Calculated properties

[r2SCAN+D3(BJ)-ATM] orthorhombic C₄H₆I₂N₂Zn (Cmcm): volume = 17.0 A^3/atom [observed: volume = 17.37 Å³/atom (220 K, diffraction)]
[PBEsol] CdIn8 (I4/mmm): volume = 24.7 A^3/atom
[PBEsol+DMFT] orthorhombic Nd₂Co₂Al (Immm), P = 20 GPa: largest persistent d-electron local moment in the paramagnet = 0.129 μ_B, max. instantaneous d moment = 1.381 μ_B, quasiparticle mass enhancement = 1.209
[PET-OMat-S (machine-learned potential)] tetragonal MgCoFe₂B (P4/mmm) (remark: doubtful: the cell is unstable against strain in DFT): bulk modulus K = 134 GPa
[optB88-vdW] chalcopyrite MgSiAs₂ (remark: doubtful: it includes the strain energy of another functional's geometry): formation energy = -0.33 eV/atom
[LAK] hexagonal CeCo₃B₂ (P6/mmm), +1% equibiaxial strain in (0001): density of states within about 0.2 eV of the Fermi energy = 0.489 states/eV per atom
[HSE06+D3] C10H12O8 (P-1), at 4 GPa: maximum distance from C to its first-shell neighbors = 1.486 Å, volumetric strain = -15.88 %
[HSE06] trigonal H₂Ca₂O₃ (P-3m1) (remark: doubtful): reciprocal of the direction-averaged inverse hole effective mass = 1.464 m0
[PBEsol] trigonal ordered Si₀.₂₅Ge₀.₇₅ (P3m1), +1.5% equibiaxial strain in (0001): volume = 22.5 A^3/atom
[r2SCAN] minrecordite (CaZnC₂O₆) (remark: without LO-TO splitting): highest phonon wavenumber at q = 0 (without LO–TO splitting) = 1426 cm⁻¹
[r2SCAN] monoclinic Ca₃Ag₄In₂ (C2/m), [100] axis strained uniaxially by -1.2%: maximum distance from Ca to its first-shell neighbors = 3.779 Å, average transverse strain = 0.397 %
[MS-PBEl] triclinic ordered Sr₀.₅Ca₀.₅Ti₂O₅ (P1), -1% equibiaxial strain in (100): calculated energy band gap = 3.39 eV
[HSE06] tetragonal Ir₄Rh₄Zn₄Al₃Ge (P-42m): calculated energy band gap = 0.00 eV
[HSE06] hexagonal Cs₂NaBi (P6₃/mmc): volume = 48.7 A^3/atom
[PBEsol] orthorhombic Pd₆CoAl₂ (Fmmm) (remark: not the ground state): net magnetic moment μ = 0.24 μ_B/atom
[RPA@r2SCAN] orthorhombic VGe₂ (Fddd): formation energy = -0.14 eV/atom
[r2SCAN] tetragonal Pb₂HfNbO₆ (I4mm): formation energy = -2.43 eV/atom
[PBEsol+DMFT] orthorhombic TaFe₂B (Cmcm): largest persistent d-electron local moment in the paramagnet = 0.835 μ_B, max. instantaneous d moment = 1.906 μ_B, quasiparticle mass enhancement = 2.171
[GFN1-xTB (tight binding)] hexagonal TaWMo₂Se₈ (P-6m2), -3% equibiaxial strain in (0001) (remark: doubtful: it relaxed to a cell whose proportions differ from the given one's by over 8%): density of states within about 0.4 eV of the Fermi energy = 0.426 states/eV per atom, energy difference ΔE with respect to the unstrained lattice = 19.50 meV per atom, mean biaxial stress (tension positive) = -5.526 GPa
[BLYP] monoclinic CrTi₂NbN₄ (C2/m) (remark: doubtful: it includes the strain energy of another functional's geometry): formation energy = -1.32 eV/atom
[Tersoff (force field)] ST12 Ge, +0.5% equibiaxial strain in (001): volume = 21.9 A^3/atom [observed: unstrained Ge (P43212): volume = 20.45 Å³/atom (diffraction)]
[AM05] triclinic La₆FeCoC₈ (P-1) (remark: doubtful: it includes the strain energy of another functional's geometry): formation energy = -0.16 eV/atom
[vdW-DF-C09] monoclinic CuGeS₃ (P2₁/m): density of states within about 0.2 eV of the Fermi energy = 0.276 states/eV per atom
[GW (G₀W₀@r2SCAN)] tetragonal CO₂ (P4₂/mnm), P = 2 GPa: calculated energy band gap = 10.59 eV